First-principles data

We ran HSE06+BSE on Zr3TiO8 (space group P-43m) (-2.4% biaxial strain in the (001) plane) and found that its binding energy of the lowest Q = 0 exciton is 0.617 eV, its lowest optically allowed excitonic transition energy is 4.739 eV and its n at 589 nm including e–h interaction is 2.356.
We ran HSE06+BSE on C2H8FN4O4P (space group Cc) (uniaxial [001] strain of -1.5%) and found that its binding energy of the lowest Q = 0 exciton is 3.016 eV, its lowest optically allowed excitonic transition energy is 4.808 eV and its n at 589 nm including e–h interaction is 1.697.
When CHN (Imm2) is measured, the refractive index is 1.39 (film, at 670 nm, 120 K, two-laser interferometry). We ran HSE06+BSE on orthorhombic CHN (space group Imm2) and found that its binding energy of the lowest Q = 0 exciton is 4.415 eV, its lowest optically allowed excitonic transition energy is 5.097 eV and its n at 589 nm including e–h interaction is 1.573.
When C2H3AuClN (space group P2_1/m) (at 0.5 GPa) is calculated with G0W0+BSE, the binding energy of the lowest Q = 0 exciton is 1.104 eV, the lowest optically allowed excitonic transition energy is 4.621 eV and the n at 589 nm including e–h interaction is 1.918.
When Lu2Si2O7 (C2/m) is measured, the refractive index is 1.74 (Ce-doped). When Lu2Si2O7 (lutetium pyrosilicate) (space group Fd-3m) is calculated with HSE06+BSE (remark: doubtful), the binding energy of the lowest Q = 0 exciton is 1.028 eV, the lowest optically allowed excitonic transition energy is 6.292 eV and the n at 589 nm including e–h interaction is 1.997.
We ran HSE06+BSE on LiHSe (lithium hydrogen selenide) (space group Cc) and found that its binding energy of the lowest Q = 0 exciton is 0.576 eV, its lowest optically allowed excitonic transition energy is 3.246 eV, its optical reflectivity at a wavelength of 589 nm is 13.17 % and its refractive index at a wavelength of 589 nm is 2.139.
When CsRb2CdF5 (space group Immm) is calculated with HSE06+BSE, the binding energy of the lowest Q = 0 exciton is 1.304 eV, the lowest optically allowed excitonic transition energy is 5.479 eV and the n at 589 nm including e–h interaction is 1.549.
When BaB2F8 (space group P-3m1) (fixed SrB2F8 cell) is calculated with HSE06+BSE, the binding energy of the lowest Q = 0 exciton is 1.697 eV, the lowest optically allowed excitonic transition energy is 9.026 eV and the n at 589 nm including e–h interaction is 1.457.